r²SCAN + spin-orbit coupling predicts that electron transport in Hg5Te4S [#160] (remark: The undoped crystal's own electrons and holes change the coefficient by 10 μV/K or more up to 10¹⁹ per cm³ at 300 K, up to 10²⁰ at 600 K and up to 10²⁰ at 900 K, and the second set's often at heavier doping and lower temperature too. Those values hang on the gap, and on giving electrons and holes the same relaxation time. r2SCAN usually makes a gap too narrow) has a Seebeck coefficient at 900 K (doping 1e+18 per cm³) of -5 μV/K.

r²SCAN + spin-orbit coupling predicts that Na2PtO3 [Fddd] has a undoped conductivity over relaxation time (a, 900 K) of 4.8e-05 ×10¹⁸ per Ω m s, a undoped conductivity over relaxation time (b, 900 K) of 7.9e-05 ×10¹⁸ per Ω m s and a undoped conductivity over relaxation time (c, 900 K) of 5.9e-05 ×10¹⁸ per Ω m s.

HSE06 predicts that Se on Al's site in amorphous AlN (mean over sites) (remark: this method failed its lab check in oxides; a learned potential made the glass) has a transition level above valence band (+3/+2) of 0.52 eV, a transition level below conduction band (+3/+2) of 3.00 eV, a transition level above valence band (+2/+1) of 0.27 eV, a transition level below conduction band (+2/+1) of 3.25 eV, a transition level above valence band (+1/0) of 1.50 eV and a transition level below conduction band (+1/0) of 2.02 eV.

r²SCAN + spin-orbit coupling gives CaSnVF6 [#163] a magnetic anisotropy constant of 0.0080 MJ/m³ and a magnetic anisotropy energy of 0.0070 meV per magnetic atom.

G₀W₀@PBE gives Ba3V2O8 [R-3m] (on the r2SCAN structure) a calculated least direct gap of 6.07 eV. In the lab, Ba3V2O8 (R-3m) shows a band gap of 3.8 eV (powder, diffuse reflectance).

r²SCAN gives Sc3Au2Zn [#123] a field gradient Vzz (Au) of -4.56 ×10²¹ V/m², a field gradient's asymmetry (Au) of 0.00, a quadrupole coupling size (Au) of 60.3 MHz and a highest NQR line (Au) of 30.1 MHz.

r²SCAN predicts that MnPd4Pt4 [#139] has a field gradient Vzz (Pt) of 2.25 ×10²¹ V/m² and a field gradient's asymmetry (Pt) of 0.22.

r²SCAN gives Ba2GdPuO6 [Fm-3m] a cohesive energy of 6.14 eV/atom and a density of 7.63 g/cm³.